Calculated properties

| Formula | Space group | System | measured | Theory | Remark | Result |
|---|---|---|---|---|---|---|
| AgCa2O6Ru | R3 | - | - | r²SCAN | - | unit-cell edge length a 5.606 Å; cell length c 13.82 Å |
| C3Hf2V | P-3m1 | - | - | HSE06 | - | DOS within ~0.2 eV of E_F 0.254 states/eV per atom |
| CuGe2Hf2 | C2/m | (100)-oriented surface, 8.9 Å thick | - | LDA | - | work function 4.32 eV |
| Au4Ba3La | P4/mmm | neutral lanthanum on the barium site (8-fold site), 32-atom supercell | - | MS1 | - | DOS within ~0.4 eV of E_F 0.731 states/eV per atom |
| NiPt6W | P4/mmm | neutral hydrogen in an interstitial position, 32-atom supercell | - | PBEsol | - | DOS within ~0.4 eV of E_F 1.011 states/eV per atom; near-E_F spin polarization -15.00 %; net μ_spin per cell 2.651 μ_B; largest local magnetic moment (spin contribution) 0.484 μ_B |
| MoVSe4 | Pm | - | - | r²SCAN | doubtful: it includes the strain energy of another functional's geometry | formation energy from the elements -0.75 eV/atom |
| Bi2Pd5Sr | - | slab cut parallel to the (001) plane, ~12 Å thick, indexed on the ordered crystal's axes, outermost Bi replaced by Pb | - | vdW-DF-cx | - | DOS within ~0.2 eV of E_F 0.811 states/eV per atom |
| Sc6IrTe2 | P31m | - | - | LDA | - | DOS within ~0.4 eV of E_F 1.087 states/eV per atom |
| CTaTiZn | - | slab cut parallel to the (11-20) plane, slab thickness of about 9 Å, surface indexed in the ordered cell | - | HSE12s+SOC | - | calculated E_gap 0.00 eV |
| Co3Fe3Ni2 | Fmmm | - | - | PBEsol | - | net magnetic moment μ 1.71 μ_B/atom |
| AsHfPZr | P-6m2 | (11-20)-oriented surface, 7.4 Å thick | - | PBEsol | - | DOS within ~0.2 eV of E_F 0.621 states/eV per atom |
| In3O2Sc9 | P-3m1 | nitrogen incorporated on the oxygen sublattice, 1 of 4 replaced | - | r²SCAN | - | DOS within ~0.4 eV of E_F 0.866 states/eV per atom |
| AsBePSn | I2_12_12_1 | lead incorporated on the tin sublattice, 1 of 10 replaced | - | HISS | - | calculated largest energy gap near the Fermi level 1.574 eV; calculated occupied-unoccupied gap 1.574 eV |
| N6Y5Zr | C2/m | - | - | SevenNet-0 (machine-learned potential) | - | cell volume per atom 14.3 A^3/atom |
| Cs2PaF7 | C2/c | neutral H interstitial, 40-atom cell | - | PBEsol | - | net μ_spin per cell 1 μ_B |
| In3Ir | Pnma | (110)-oriented surface, 8.3 Å thick | bulk In3Ir (P42/mnm): band gap 0 eV (metallic, no gap) | HSE06 | - | calculated E_gap 0.00 eV |
| Pb4S5Sn | I4/m | (110)-oriented surface, 19.7 Å thick | - | r²SCAN | - | ionisation energy 4.10 eV |
| Br2Cl4Cs2Ge | I4/mmm | - | - | SCAN+rVV10 | - | conduction-band effective mass 0.64 m_e |
| Bi2CaO6Sr | R3 | - | - | LDA | - | conduction-band effective mass 0.44 m_e |
| CuGe2PtSr | I-4m2 | - | - | PBEsol | - | formation energy from the elements -0.58 eV/atom |
| Sc2TiB6 | P-31m | Hf substituting for Sc, 1 in 12 | - | r²SCAN+SOC | - | DOS within ~0.4 eV of E_F 0.246 states/eV per atom |
| HfZr3Mo4Si4 | Pm | - | - | SevenNet-l3i5 (machine-learned potential) | - | modulus of rigidity (Hill average) 53.97 GPa; modulus of elasticity (Hill average) 145.2 GPa; highest Γ-point phonon frequency of the simulation cell 363.6 1/cm; energy relative to the composition-weighted average of HfMoSi and ZrMoSi in their Pnma forms 0.098 meV/atom; polycrystalline Poisson's ratio ν (Hill average) 0.345; longitudinal wave speed c_L in a polycrystal 5.428 km/s |
| BBa2Ge2Ir2 | C2/m | - | - | PET-OMAD-S (machine-learned potential) | - | cell volume per atom 22.5 A^3/atom |
| InRu2Ta | P4/mmm | zinc incorporated on the indium sublattice, 1 of 8 replaced | - | HSE06 | doubtful: it includes the strain energy of another functional's geometry | energy of substitution -0.41 eV |